DFT results

## Sc₅SiSe₄ [#87]
r2SCAN+rVV10 results
formation energy per atom: -1.7 eV per atom

## NaAu₃₁S₁₆ [#166]
B3LYP results
formation energy per atom: -0.3 eV per atom

## double perovskite Sr₂CaMoO₆
r2SCAN results
formation energy per atom: -2.9 eV per atom

## B31AsN32 [Imm2]
HSE06+D3 results
formation energy per atom: -1.2 eV per atom

## GeVO₄ [#109]
r2SCAN+U results
formation energy per atom: -2.2 eV per atom

## Hf₆PtSn₂ [#189]
r2SCAN results
formation energy per atom: -0.6 eV per atom

## CeTh₂B₆C₃ [#166]
r2SCAN results
formation energy per atom: -0.6 eV per atom

## Ho₄OsGe [#62]
r2SCAN+rVV10 results
formation energy per atom: -0.6 eV per atom

## Zr₁₅O₂₉(TeO₃) [#1]
r2SCAN results
formation energy per atom: -3.6 eV per atom

## InF3 [R-3c], no spin
r2SCAN+rVV10 results
formation energy per atom: -2.8 eV per atom
expt.: InF3 (R-3c): formation enthalpy -1189.9 kJ/mol (298 K)

## La₃CrN₅ [#140]
r2SCAN+rVV10 results
formation energy per atom: -1.5 eV per atom

## BiTeO4 [Cc]
r2SCAN results
formation energy per atom: -1.2 eV per atom

## BaSrTi2O6 [I4mm]
HSE06 results
formation energy per atom: -3.2 eV per atom

## alpha2-Au₃Zn
r2SCAN results
formation energy per atom: -0.1 eV per atom

## AsSe₂ [#5]
vdW-DF-cx results
formation energy per atom: -0.1 eV per atom

## Li₄Zr₃O₈ [#12]
r2SCAN+rVV10 results
formation energy per atom: -3.0 eV per atom

## NpCo₂Ge₂ [#139]
r2SCAN results
formation energy per atom: -0.4 eV per atom

## Sc₂SbS [#62]
r2SCAN results
formation energy per atom: -1.6 eV per atom

## Ag₂MnGeTe₄ [#82]
r2SCAN results
formation energy per atom: -0.2 eV per atom

## ScHfBi [#139], NM calculation
r2SCAN+rVV10 results
formation energy per atom: -0.5 eV per atom

## BaAs2 [Pc]
r2SCAN+rVV10 results
formation energy per atom: -1.0 eV per atom

## SrLaIn [#194]
r2SCAN results
formation energy per atom: -0.5 eV per atom

## BaMg₂P₂ [#164]
r2SCAN+rVV10 results
formation energy per atom: -1.1 eV per atom

## Ca₂Bi [#139]
r2SCAN results
formation energy per atom: -0.9 eV per atom

## ScAg₃Zn₈ [#221]
r2SCAN results
formation energy per atom: -0.1 eV per atom

## Hg2CdSeS2 [Cmc21]
r2SCAN+rVV10 results
formation energy per atom: -0.4 eV per atom

## UCoGa₅ [#123]
r2SCAN results
formation energy per atom: -0.4 eV per atom

## Na₅PS₄F₂ [#38]
r2SCAN+rVV10 results
formation energy per atom: -1.7 eV per atom

## hafnium indium carbide MAX phase
PBEsol results
formation energy per atom: -0.8 eV per atom

## YGa [#63]
r2SCAN results
formation energy per atom: -0.8 eV per atom
expt.: formation enthalpy -140 kJ/mol (powder, high-temperature direct synthesis calorimetry)

## lutetium metaphosphate (LuP₃O₉) [#9]
r2SCAN results
formation energy per atom: -2.7 eV per atom

## Ca₂TiO₄ [#139]
r2SCAN results
formation energy per atom: -3.3 eV per atom